DFT results

Rb<sub>2</sub>MnF<sub>5</sub> (space group #36) by r2SCAN+U → volume 19.1 Å³ per atom
sodium aurate (NaAuO<sub>2</sub>) (space group #12) by HSE06 with spin-orbit coupling → calculated band gap 3.05 eV
Bi<sub>2</sub>MnFeO<sub>6</sub> (space group #6) by r2SCAN+U+rVV10 → net magnetic moment 0.00 μB per atom
TiNb<sub>2</sub>Bi (space group #40) by r2SCAN → formation energy -0.08 eV per atom
Ag<sub>2</sub>MgO<sub>2</sub> (space group #92), ion: Ag, by: vacancy, directions: 3 by r2SCAN (on a learned potential's structures, which DFT didn't relax again where its forces were small, with any size correction from that potential's own relaxations) → migration barrier for Ag by vacancies in all three directions 0.42 eV
Li<sub>2</sub>Mn(SO<sub>4</sub>)F<sub>2</sub> (space group #2) by r2SCAN+U → largest atomic moment 4.20 μB, magnetisation 0.00 T, lead of parallel spins over the best other order -2 meV per magnetic atom
tantalum oxynitride (TaON) (space group #29) by r2SCAN+rVV10 → density 11.31 g/cm³, energy above competing phases 56 meV/atom, cohesive energy 7.52 eV/atom
LiNiFeCl<sub>6</sub> (space group #34) by r2SCAN+U → formation energy -1.22 eV per atom
Rb<sub>3</sub>Sb<sub>2</sub>Br<sub>9</sub> (space group #164) by r2SCAN → volume 37.2 Å³ per atom [experimental value: volume 37.89 Å³/atom (diffraction)]
GdMgAg<sub>2</sub> (space group #225) by the free ion's multiplets → free f ion's effective moment at 300 K 7.9 μB
LiZr3I6 (space group P-1) by r2SCAN+D3 → density 5.46 g/cm³, energy above competing phases 48 meV/atom
cubic perovskite LiEuH<sub>3</sub> by PBE → formation energy -0.52 eV per atom
Li3Co4MnO8 (space group P-1) by r2SCAN → formation energy -1.66 eV per atom
ZrCuAl (space group #74) by r2SCAN → formation energy -0.46 eV per atom
Li3ZnInSi2 (space group Pmm2) by mBJ → calculated excess of the least direct gap over the band gap in mBJ 0.25 eV
Ta<sub>3</sub>S<sub>2</sub> (space group #39) by r2SCAN → formation energy -0.88 eV per atom